According to r2SCAN, Re3Ni (space group #221) has a formation energy of 0.01 eV per atom.
According to r2SCAN+rVV10, MgIn2P4 (space group #122) has a formation energy of -0.30 eV per atom.
According to r2SCAN, Zn2HfTiN4 (space group P3m1) has a formation energy of -1.07 eV per atom.
At the r2SCAN level, Co5CdIn10 (space group #10) shows a formation energy of 0.04 eV per atom.
According to r2SCAN+D4, AuCl (space group P3221) has a formation energy of -0.23 eV per atom. In experiments on AuCl (I41/amd), the formation enthalpy is -35 kJ/mol (298 K, thermochemical tables).
According to r2SCAN+rVV10, SiSeS (space group #59) has a formation energy of -0.56 eV per atom.
According to r2SCAN, KP3 (space group P1) (no spin) has a formation energy of -0.42 eV per atom.
According to r2SCAN+rVV10, La7Te8 (space group #212) has a formation energy of -1.85 eV per atom.
According to r2SCAN, ScC (scandium monocarbide) (space group #167) has a formation energy of -0.52 eV per atom.
According to r2SCAN, KUS3 (space group #62) has a formation energy of -1.64 eV per atom.
According to r2SCAN, MgScS2 (space group #166) has a formation energy of -1.81 eV per atom.
At the r2SCAN+U level, NiCr2GeO6 (space group #146) shows a formation energy of -2.00 eV per atom.
At the r2SCAN level, Cs2SiO2F2 (space group Pnma) shows a formation energy of -2.85 eV per atom.
According to r2SCAN+rVV10, PtPaSe (space group #129) has a formation energy of -1.35 eV per atom.
According to r2SCAN+U, AlW(BO3)2 (space group #148) has a formation energy of -2.62 eV per atom.
At the HSE06 level, Sc2O3 (scandium oxide) (space group #167) shows a formation energy of -3.70 eV per atom. Measurements on Sc2O3 (C-type (bcc), Ia-3) find a formation enthalpy of -1909 kJ/mol, or -3.957 eV/atom (298.15 K).
According to r2SCAN, Pd5Cu5B2 (space group #216) has a formation energy of -0.16 eV per atom.
At the r2SCAN+rVV10 level, Ge4S5 (space group I4/m) shows a formation energy of -0.19 eV per atom.
According to r2SCAN, CaCu2Ga (space group #194) has a formation energy of -0.30 eV per atom.
At the r2SCAN level, ScCu7As (space group #129) shows a formation energy of -0.28 eV per atom.
According to r2SCAN, Ga2Sn2GeO3N4 (space group #194) has a formation energy of -0.72 eV per atom.
At the r2SCAN level, ZnWO4 (zinc tungstate) (space group #13) shows a formation energy of -2.14 eV per atom. Measurements on ZnWO4 (P2/c) find a formation enthalpy of -1230.9 kJ/mol (monoclinic, 298 K).
According to r2SCAN+rVV10, AuIn4Te2 (space group P-3m1) has a formation energy of -0.23 eV per atom.
According to HSEsol, LiCuSc2O2Se2 (space group P-4m2) has a formation energy of -2.27 eV per atom.
According to PBEsol, antifluorite diberyllium boride (space group #225) has a formation energy of 0.05 eV per atom. In experiments on Be2B (Fm-3m), the formation enthalpy is -16.7 kcal/mol (298 K).
At the r2SCAN level, SrZn2Ga2N4 (space group #83) shows a formation energy of -0.50 eV per atom.
At the PBEsol level, Rh3Sn2Sb (space group P-62m) shows a formation energy of -0.43 eV per atom.
According to HSE06, CSe2 (carbon diselenide) (space group #122) has a formation energy of 0.75 eV per atom.
According to r2SCAN, Hf6CN3 (space group #6) has a formation energy of -1.44 eV per atom.
According to r2SCAN, Mg2BeSi3P6 (space group I-42d) has a formation energy of -0.45 eV per atom.
At the r2SCAN level, BiGaO3 (space group Cmc21) shows a formation energy of -1.67 eV per atom.
According to r2SCAN+rVV10, LuHf3NiIr3Bi4 (space group #160) has a formation energy of -0.67 eV per atom.